First-principles data

At the HISS level, K2AlTlI6 (space group R3) shows a theoretical band gap of 2.91 eV. According to DFT (LDA), Al7GaC2O8 (space group Cm) has a volume of 12.2 Å³/atom. At the optPBE-vdW level, Sc4Ag4Al3Ga (space group Imm2) shows a volume of 19.1 Å³/atom. According to DFT (r2SCAN), Cu2CoGeSe4 (space group I-42m) (fixed Cu2CoSnSe4 cell) has a largest spin moment on one atom of 2.176 μB. According to DFT (r2SCAN), Sc9Hf2Zr intermetallic (space group Immm) (-2.25% axial strain in the [010] direction) has a theoretical band gap of 0.00 eV. According to HISS, HfZrAuAg (space group P4mm) has a theoretical band gap of 0.00 eV. At the DFT (r2SCAN) level, manganese disulphide (space group Pa-3) shows a magnetic moment of 0.33 μB/atom. According to hybrid DFT (HSE06), SrCuCl4 (space group I4/mcm) (remark: not the ground state) has a volume of 25.3 Å³/atom. At the hybrid DFT (HSE06) level, magnesium hafnium nitride (MgHfN2) (space group R-3m) shows a theoretical smallest direct gap of 3.517 eV. At the DFT (PBEsol) level, cesium potassium palladium chloride (CsKPdCl4) (space group Pmmm) shows a shear modulus (Hill average) of 6.96 GPa, a Young's modulus (Hill average) of 17.67 GPa, a Poisson's ratio (Hill average) of 0.269, a longitudinal speed of sound in a polycrystal of 2.671 km/s and a transverse speed of sound in a polycrystal of 1.502 km/s. At the DFT (r2SCAN) level, Ta3Rh5 intermetallic (space group Cmmm) ((001)-plane biaxial strain: -1.6%) shows a longest distance from Rh to its first shell of neighbours of 2.862 Å and a strain normal to the (001) plane of 2.166 %. According to DFT (LDA), CuGaSeS (space group Cc) has a longitudinal speed of sound in a polycrystal of 5.097 km/s, a transverse speed of sound in a polycrystal of 2.627 km/s and an elastic Debye temperature of 325.9 K. According to optPBE-vdW, Mg2Cd2SeTe3 (space group Fmm2) has a bulk modulus of 37 GPa. In the lab, CuAl2 (I4/mcm) shows a resistivity of 6.5 μΩ cm (295 K). At the DFT (r2SCAN) level, copper dialuminide (space group P2/m) shows a resistivity at 300 K of 5.9 μΩ cm. At the DFT (PBEsol) level, NbTiMo2 intermetallic (space group Imm2) (fixed NbWMo2 cell) shows a density of states within about 0.2 eV of the Fermi level of 0.897 states/eV per atom, a mean Fermi velocity of 4.215 10⁵ m/s, a Drude plasma energy (mean over directions) of 6.074 eV and a resistivity times mean free path, ρλ (mean over directions) of 7.523 10⁻¹⁶ Ω m². According to PET-OMat-S (machine-learned potential), Zr2CrFe3 (space group R-3m) (remark: not the ground state) has a volume of 14.2 Å³/atom. At the PET-OMAD-S (machine-learned potential) level, BeMgGe2As4 (space group I-42m) (remark: without LO-TO splitting) shows a highest zone-center phonon of 514 cm-1. At the rev-vdW-DF2 level, TlZnInI2Br4 (space group C2) shows an electron effective mass of 0.88 m_e. When CuTlSe2 (I-42d) is measured, the volume is 24.81 Å³/atom (diffraction). According to rMS-RPBEl, copper thallium selenide (CuTlSe2) (space group P-4m2) has a volume of 26.2 Å³/atom. Experimentally, Mo2GaC (P63/mmc) has a density of 8.79 g/cm³ (theoretical density from lattice parameters). At the DFT (r2SCAN) level, molybdenum gallium carbide (Mo2GaC) (space group R3m) shows a lattice constant a of 3.022 Å, a lattice constant c of 19.93 Å, a density of 8.649 g/cm³, a mean distance to the nearest neighbour of 2.270 Å and a shortest distance from Mo to another atom of 2.113 Å. According to SevenNet-0 (machine-learned potential), ruthenium nickel platinum phosphide (Ru4NiPt3P4) (space group P-43m) has a volume of 14.4 Å³/atom. According to DFT (PBEsol), HgP2 (space group Pna21) has a static dielectric constant of 16.0. At the G0W0+BSE level, AlB2N3 (space group P3m1) shows a refractive index at 589 nm with excitons of 2.196. According to DFT (PBEsol), Au5Cu (space group P-62m) has a volume of 16.2 Å³/atom. At the DFT (PBEsol) level, B20 PdAl ((001)-plane biaxial strain: +2%) shows a lowest optical phonon at the zone centre (negative if imaginary) of 118.9 cm⁻¹. At the DFT (PBEsol) level, HfZr3Ge4Sb4 (space group I4mm) shows a volume of 20.5 Å³/atom. At the r2SCAN+D3(BJ)-ATM+SOC level, LuPd2Ag intermetallic (space group P4/mmm) shows a density of states within about 0.2 eV of the Fermi level of 0.370 states/eV per atom and a mean Fermi velocity of 2.964 10⁵ m/s. As measured, GaP (F-43m) has a volume of 20.24 Å³/atom (diffraction). According to DFT (r2SCAN), rock-salt gallium monophosphide (space group Fm-3m) has a volume of 16.8 Å³/atom. According to DFT (r2SCAN), Al4BAs3P2 (space group R3m) has an electron effective mass of 0.14 m_e. At the DFT (r2SCAN) level, TiTa2W intermetallic (space group P4/mmm) shows a density of 14.31 g/cm³, a mean distance to the nearest neighbour of 2.796 Å, a lattice constant a of 3.235 Å, a lattice constant c of 6.582 Å and a mean distance from the W site to its 8 nearest neighbours of 2.773 Å. According to DFT (LDA), La3ZnCd2 intermetallic (space group P4/mmm) has a volume of 27.1 Å³/atom. According to PET-MAD-S 1.6 (machine-learned potential), calcium magnesium silicide (Ca2MgSi3) (space group R-3m) (remark: without LO-TO splitting) has a highest zone-center phonon of 393 cm-1.